First-principles data

r²SCAN gives orthorhombic AgP3Si2 [Cmc2_1, no. 36] a cell volume per atom of 19.6 Å³/atom.
r2SCAN+rVV10 gives trigonal ordered YTe0.75Se0.25 [P-3m1, no. 164] a cell volume per atom of 27.6 Å³/atom.
GGA-PBEsol predicts that cubic NSc3Zn [Pm-3m, no. 221] has a cell volume per atom of 16.5 Å³/atom.
HSEsol gives MgSeO4 [Imma] a cell volume per atom of 11.2 Å³/atom.
r2SCAN+U predicts that trigonal CuO [P3_221, no. 154] has a cell volume per atom of 9.7 Å³/atom. As measured, CuO (C2/c) has a volume of 10.11 Å³/atom (diffraction).
r²SCAN gives Ti2ReB2 [P4/mbm] a cell volume per atom of 11.1 Å³/atom. Measurements on Ti2ReB2 (P4/mbm) find a volume of 11.09 Å³/atom (diffraction).
r2SCAN+U gives orthorhombic FeNbO4 [Pbcn, no. 60] a cell volume per atom of 11.1 Å³/atom. As measured, FeNbO4 (P2/c) has a volume of 10.82 Å³/atom (diffraction).
r²SCAN predicts that cubic AgCd3 [Pm-3m, no. 221] has a cell volume per atom of 19.9 Å³/atom.
r2SCAN+rVV10 predicts that La3Th2As5 [I4/mmm] has a cell volume per atom of 28.2 Å³/atom.
r²SCAN predicts that monoclinic LiN3Ti2 [C2/c, no. 15] has a cell volume per atom of 9.3 Å³/atom.
r²SCAN predicts that tetragonal AgHg2O12Sr2V3 [I4_1/acd, no. 142] has a cell volume per atom of 14.1 Å³/atom.
r²SCAN gives Sr2Ti3SnO9 [Pm] a cell volume per atom of 12.4 Å³/atom.
r2SCAN+rVV10 predicts that orthorhombic NbS4 [Cccm, no. 66] (spin-paired calculation) has a cell volume per atom of 22.3 Å³/atom.
r2SCAN+rVV10 gives cubic BiNaSeTe [F-43m, no. 216] a cell volume per atom of 29.0 Å³/atom.
r²SCAN gives tetragonal As8Mg2Si5 [P-4, no. 81] a cell volume per atom of 22.9 Å³/atom.
r²SCAN gives rhombohedral CoZn3 [R3, no. 146] a cell volume per atom of 12.9 Å³/atom.